First-principles data

When Ta3Cr (Pm-3n) is calculated with GGA-PBEsol, the density of states within about 0.2 eV of the Fermi level is 0.957 states/eV per atom, the spin polarisation near the Fermi level is -16.51 % and the largest spin moment on one atom is 1.331 μB.

When ScRh2In (Fm-3m) is calculated with DFT-LDA, the density of states within about 0.2 eV of the Fermi level is 0.218 states/eV per atom and the mean Fermi velocity is 4.628 10⁵ m/s.

When BAs (P6_3/mmc) is calculated with r²SCAN, the density of states within about 0.2 eV of the Fermi level is 0.301 states/eV per atom, the mean Fermi velocity is 11.78 10⁵ m/s and the energy relative to the zinc blende structure is 1153 meV/atom.

When B20 NiSi ([111] axis strained uniaxially by +1.2%) is calculated with AM05, the density of states within about 0.2 eV of the Fermi level is 0.330 states/eV per atom, the energy relative to the unstrained cell is 1.047 meV/atom and the uniaxial stress, positive in tension is 2.426 GPa.

When Zn2Pt3Ta (P4/mmm) (constrained to the VPt3Zn2 lattice) is calculated with GGA-PBEsol, the density of states within about 0.2 eV of the Fermi level is 0.315 states/eV per atom.

When PdSi2P3 (Imm2) (constrained to the NiSi2P3 lattice) is calculated with GGA-PBEsol, the density of states within about 0.2 eV of the Fermi level is 0.135 states/eV per atom, the Drude plasma energy (mean over directions) is 2.299 eV and the resistivity times mean free path, ρλ (mean over directions) is 50.86 10⁻¹⁶ Ω m².

When Ga4NP2Sb (P-4m2) is calculated with PBEsol+D3, the density of states within about 0.2 eV of the Fermi level is 0.097 states/eV per atom.

We ran r²SCAN+SOC on AlV3Nb2 (R-3m) and found that its density of states within about 0.2 eV of the Fermi level is 0.998 states/eV per atom.

We ran revTPSS on AgV (P4/nmm) (constrained to the TiAg lattice) and found that its density of states within about 0.2 eV of the Fermi level is 0.984 states/eV per atom, its spin polarisation near the Fermi level is 52.02 % and its largest spin moment on one atom is 0.890 μB.

We ran HSE12s on Zr4CN2O (P2/m) (constrained to the Ti4CN2O lattice) and found that its density of states within about 0.2 eV of the Fermi level is 0.218 states/eV per atom.

When Zn5SSe2Te2 (R3m) is calculated with GGA-PBEsol, the density of states within about 0.2 eV of the Fermi level is 0.250 states/eV per atom.

When AlPd2La (Pmmn) (constrained to the SrPd2Al lattice) is calculated with WC (remark: doubtful), the density of states within about 0.2 eV of the Fermi level is 0.619 states/eV per atom.

When Sn2Si3 (Imm2) (on the lattice of Ge2Si3) is calculated with DFT-LDA, the density of states within about 0.2 eV of the Fermi level is 0.095 states/eV per atom.

We ran HSE on AlHf2O (P6_3/mmc) (constrained to the Ti2AlO lattice) and found that its density of states within about 0.2 eV of the Fermi level is 0.290 states/eV per atom.

When RuCrZrTa (P4mm) is calculated with r²SCAN+SOC, the density of states within about 0.2 eV of the Fermi level is 0.545 states/eV per atom, the largest spin moment on one atom is 1.330 μB and the largest orbital moment on one atom, in size is 0.021 μB.

When ScSi2 (P6/mmm) is calculated with HSE, the density of states within about 0.2 eV of the Fermi level is 0.550 states/eV per atom and the mean Fermi velocity is 6.756 10⁵ m/s.

When GaY3Se2 (Immm) (+2% biaxial strain parallel to (001), zero out-of-plane strain) is calculated with MS-B86bl, the density of states within about 0.2 eV of the Fermi level is 0.229 states/eV per atom.

We ran DFT-LDA on Mn (R-3m) (ε_biax = -2% in the (0001) plane) and found that its density of states within about 0.2 eV of the Fermi level is 1.324 states/eV per atom, its mean Fermi velocity is 3.232 10⁵ m/s, its energy relative to the unstrained cell is 17.15 meV/atom and its mean in-plane stress, positive in tension is -14.28 GPa.

When NbTaHfC2 (Imm2) is calculated with HSE, the density of states within about 0.2 eV of the Fermi level is 0.232 states/eV per atom, the shear modulus (Hill average) is 150.3 GPa, the Young's modulus (Hill average) is 369.6 GPa, the Poisson's ratio (Hill average) is 0.229, the longitudinal speed of sound in a polycrystal is 6.088 km/s and the transverse speed of sound in a polycrystal is 3.609 km/s.

When CdSn4Se5 (I4) (constrained to the Sn4GeSe5 lattice) is calculated with WC, the density of states within about 0.2 eV of the Fermi level is 0.064 states/eV per atom.

When SnHf3 (P6_3/mmc) is calculated with WC, the density of states within about 0.2 eV of the Fermi level is 0.762 states/eV per atom.

We ran GGA-PBEsol on NbTi2Si2 (P4/mbm) ([110] axis strained uniaxially by +3%) and found that its density of states within about 0.2 eV of the Fermi level is 0.465 states/eV per atom, its energy relative to the unstrained cell is 11.38 meV/atom and its uniaxial stress, positive in tension is 7.831 GPa.

We ran DFT-LDA on RhRuZrSc (F-43m) and found that its density of states within about 0.2 eV of the Fermi level is 0.359 states/eV per atom, its mean Fermi velocity is 4.131 10⁵ m/s, its shear modulus (Hill average) is 70.85 GPa, its Young's modulus (Hill average) is 188.8 GPa, its elastic constant C11 is 293.5 GPa and its elastic constant C12 is 134.3 GPa.

When L12 Ir3V (under 9 GPa pressure) is calculated with rVV10, the density of states within about 0.2 eV of the Fermi level is 0.568 states/eV per atom and the mean Fermi velocity is 4.633 10⁵ m/s.

When Sn3Ge4C (P3m1) (under 1.5 GPa pressure) is calculated with rev-vdW-DF2, the density of states within about 0.2 eV of the Fermi level is 0.100 states/eV per atom.

When NiLa2Te (R-3m) (constrained to the La2PtTe lattice) is calculated with r²SCAN+rVV10, the density of states within about 0.2 eV of the Fermi level is 0.596 states/eV per atom and the mean Fermi velocity is 2.672 10⁵ m/s.

When RhTa (P4/mmm) is calculated with HSE12, the density of states within about 0.2 eV of the Fermi level is 0.594 states/eV per atom, the mean Fermi velocity is 7.777 10⁵ m/s, the shear modulus (Hill average) is 90.77 GPa, the Young's modulus (Hill average) is 244.7 GPa, the elastic constant C11 is 399.1 GPa and the elastic constant C12 is 195.2 GPa.

When MoTaS3Te (P3m1) (ε_biax = +1% in the (0001) plane) is calculated with r²SCAN+rVV10 (remark: doubtful: a missing or small moment may come from starting with too little spin, or none), the density of states within about 0.2 eV of the Fermi level is 0.603 states/eV per atom and the largest spin moment on one atom is 0.000 μB.

We ran r²SCAN+SOC on NiCu2 (I4/mmm) (on the lattice of NiAu2) (remark: doubtful: the average over energy may be far from the value at the Fermi level itself, and can even change the other way) and found that its density of states within about 0.2 eV of the Fermi level is 0.887 states/eV per atom.

When CuPtRhNb (I-4m2) is calculated with r²SCAN, the density of states within about 0.2 eV of the Fermi level is 0.407 states/eV per atom, the mean Fermi velocity is 5.823 10⁵ m/s, the Drude plasma energy (mean over directions) is 5.199 eV, the Drude plasma energy (in the basal plane) is 4.641 eV, the Drude plasma energy (along c) is 6.166 eV and the resistivity times mean free path, ρλ (mean over directions) is 11.30 10⁻¹⁶ Ω m².

We ran rSCAN on L12 Ni3Mn (Pm-3m) (ε_biax = -1.6% in the (001) plane) and found that its density of states within about 0.2 eV of the Fermi level is 0.502 states/eV per atom, its mean Fermi velocity is 4.526 10⁵ m/s, its spin polarisation near the Fermi level is -25.81 % and its largest spin moment on one atom is 3.590 μB. In the lab, unstrained Ni3Mn (Pm-3m) shows an ordered moment of 3.5 μB (for Mn, neutron diffraction).

When ZrSi2 (P6422) is calculated with LDA (VWN), the density of states within about 0.2 eV of the Fermi level is 0.467 states/eV per atom.